DFT results

vacancy-ordered double perovskite cesium hexachlorostannate(IV), +1.6% axial strain in the [001] direction | PBEsol (remark: without LO-TO splitting) | highest phonon wavenumber at q = 0 (without LO–TO splitting) 294 cm-1 [expt.: unstrained Cs2SnCl6 (vacancy-ordered double perovskite, Fm-3m): highest zone-centre phonon = 308 cm⁻¹ (powder, Raman spectroscopy)]